Computed values

- Ti₆VC₂N₅ in R3m: PBE (remark: doubtful: it includes the strain energy of another functional's geometry) formation energy from the elements -1.4 eV/atom
- Ti2CN in Pmmn, +1.6% uniaxial strain along [010]: r2SCAN unit cell dimension a 3.020 angstrom, b-axis length 4.346 angstrom, c-axis lattice parameter 6.057 angstrom, crystallographic density Dx 5.087 g/cc, mean nearest-neighbour distance 2.127 angstrom, shortest bond length from N to its first coordination sphere 2.144 angstrom
- rhombohedral perovskite LaGaO₃, ε_biax = -0.75% in the (0001) plane: PBEsol volume per atom 12 Å³ per atom [experimental value: unstrained LaGaO3 (R-3c): volume 11.91 Å³/atom (diffraction)]
- IrRh in Pmmm: r2SCAN longest Rh–X distance (X = first-shell neighbor) 2.708 angstrom
- Ti₃PtSi₄ in Pm, ε_biax = -1.6% in the (001) plane: PBEsol unit cell dimension a 4.849 angstrom, b-axis length 3.658 angstrom, c-axis lattice parameter 6.500 angstrom, crystallographic density Dx 6.497 g/cc, mean nearest-neighbour distance 2.441 angstrom, shortest bond length from Si to its first coordination sphere 2.403 angstrom
- VOCl in P2/c: SCAN max. atomic spin moment ms 1.696 Bohr magnetons [experimental value: ordered moment 1.3 μB (monoclinic low-temperature phase, P112/n, for V, 2 K, neutron powder diffraction)]
- CrCdSTe in P3m1, uniaxial strain ∥ [11̄00]: -0.5%: PBE electronic DOS in a window of about ±0.2 eV centered on the Fermi energy 0.489 states/eV per atom, average Fermi velocity 3.660 10⁵ m/s, spin polarisation near the Fermi level 9.85 %, max. atomic spin moment ms 3.771 Bohr magnetons
- rock-salt CuCl: CHGNet 0.3.0 (machine-learned potential) bulk modulus B0 58 GPa [experimental value: CuCl (F-43m): bulk modulus 39.8 GPa (from measured elastic constants)]
- GeSi₂C₃ in P6₃mc: r2SCAN volume per atom 11 Å³ per atom
- ZnScAlO₄ in Imma: MACE-MPA-0+D3(BJ) (machine-learned potential) volume per atom 11 Å³ per atom
- CoAl in Cm: PBEsol electronic DOS in a window of about ±0.2 eV centered on the Fermi energy 0.842 states/eV per atom, spin polarisation near the Fermi level -28.67 %, max. atomic spin moment ms 0.656 Bohr magnetons
- Ba₂RuNbO₆ in P4/mmm: MACE-MPA-0 (machine-learned potential) (remark: without LO-TO splitting) ω_max(Γ) 568 cm⁻¹